Simulation summary

[r2SCAN+D4] LuLi2GaS4 [I-4]: lowest optical phonon at the zone centre (negative if imaginary) = 90.65 cm⁻¹, mean electronic relative permittivity = 4.290, long-wavelength refractive index (mean over directions) = 2.071, birefringence (extraordinary less ordinary index) = 0.051
[r2SCAN meta-GGA] Ta2V3Ni [R-3m]: formation energy = -0.16 eV/atom
[HSE06 hybrid DFT] Y2Se2Te [P-3m1]: computed band gap = 1.99 eV
[vdW-DF-C09] AgLiCdO2 [C2/m], on the lattice of NaLiCdO2 (remark: doubtful: the gap is so narrow that the bands may be crossed or inverted): computed smallest direct gap = 0.110 eV
[MACE-MPA-0 (machine-learned potential)] PdP2O6 [Pmna], +1.5% uniaxial deformation along [100]: lowest optical phonon at the zone centre (negative if imaginary) = 52.75 cm⁻¹
[HSE06 hybrid DFT] Rb2TaMnF6 [Fm-3m]: lowest optical phonon at the zone centre (negative if imaginary) = 53.72 cm⁻¹
[DFT-LDA] ordered CdSiP0.5Sb0.5As [C2], +2% uniaxial deformation along [010] (remark: without LO-TO splitting): highest zone-center phonon frequency = 451 cm-1
[DFT (PBEsol)] SrCaZnN2 [I4mm] (remark: without LO-TO splitting): highest zone-center phonon frequency = 686 cm-1
[PBE0] Sn3Si11 [R3m]: computed smallest direct gap = 1.468 eV
[DFT-LDA] Cs5H3F2 [C2/m], -1.2% biaxial strain parallel to (001): energy relative to the unstrained cell = 0.950 meV/atom, mean in-plane stress, positive in tension = -0.492 GPa
[r2SCAN+D3(BJ)] ferroelectric LiTaO3 [R3c]: computed band gap = 4.36 eV; vs experiment: band gap 4.7 eV
[DFT (PBEsol)] MgHg5ZnTe7 [R3m]: volume = 33.4 Å³/atom
[AM05] Al4SiC4 [P63mc], +2% uniaxial strain along [1-100]: volume = 11.3 Å³/atom; vs experiment: unstrained Al4SiC4 (P63mc): volume 11.20 Å³/atom (298 K, diffraction)
[DFT-LDA] MoN2F4 [P-1], +1.6% uniaxial deformation along [100]: largest spin moment on one atom = 0.966 μB
[TASK] CdHgBe2Te4 [P3m1]: hole mass (harmonic mean over directions) = 0.301 m_e
[HISS] GdVO4 [P4/nbm], -2% uniaxial deformation along [110]: volume = 11.9 Å³/atom; vs experiment: unstrained GdVO4 (I41/amd): volume 13.63 Å³/atom (diffraction)
[HISS] PdNiGe [P4/nmm]: volume = 13.2 Å³/atom
[r2SCAN meta-GGA] Lu5ScWO12 [P1]: lowest optical phonon at the zone centre (negative if imaginary) = 83.64 cm⁻¹, mean electronic relative permittivity = 4.441, long-wavelength refractive index (mean over directions) = 2.107
[DFT (PBEsol)] Mo2SiGe [P2/m]: lowest optical phonon at the zone centre (negative if imaginary) = -134.2 cm⁻¹
[r2SCAN meta-GGA] TiIrCu [Cmcm]: formation energy = -0.54 eV/atom
[MS-PBEl] LaSc2Ga2 [I4/mmm]: computed band gap = 0.00 eV
[PET-OMat-S (machine-learned potential)] Ta2W4Ti [R-3m]: bulk modulus = 229 GPa
[r2SCAN+SOC] CaHf2Pt2 [I4/mmm]: volume = 22.5 Å³/atom
[HSE06 hybrid DFT] Ga2SbB2P5 [Cm]: computed band gap = 0.94 eV
[r2SCAN+rVV10] NiS2 [P-3m1], at the lattice parameters of NiSe2: lowest optical phonon at the zone centre (negative if imaginary) = 215.1 cm⁻¹
[PET-MAD-S 1.6 (machine-learned potential)] PbGe3Te8 [P422]: formation energy = 0.04 eV/atom
[DFT (PBEsol)] Cs2OsO2Br4 [C2/m]: hole mass (harmonic mean over directions) = 2.551 m_e
[optB88-vdW] ordered Mg0.4Hg0.2Zn0.4Te [R3m]: hole mass (harmonic mean over directions) = 0.184 m_e
[DD-RSH-CAM+SOC] BeHgZn2S4 [R3m]: computed band gap = 2.42 eV
[r2SCAN meta-GGA] TaCu2 [P6/mmm]: density of states within about 0.2 eV of the Fermi level = 0.318 states/eV per atom, mean Fermi velocity = 5.471 10⁵ m/s, Drude plasma energy (mean over directions) = 4.852 eV, Drude plasma energy (in the basal plane) = 2.684 eV, Drude plasma energy (along c) = 7.497 eV, resistivity times mean free path, ρλ (mean over directions) = 14.90 10⁻¹⁶ Ω m²
[vdW-DF-cx] 3R-TaSe2 [R3m], at 6 GPa: lowest optical phonon at the zone centre (negative if imaginary) = 142.5 cm⁻¹
[DFT (PBEsol)] WMo2Pt [Ama2]: formation energy = -0.10 eV/atom